According to WC, rock-salt GeS [Fm-3m] has an atomic volume of 19.1 Å3/atom. As measured, GeS (Pnma) has a volume of 20.54 Å³/atom (diffraction).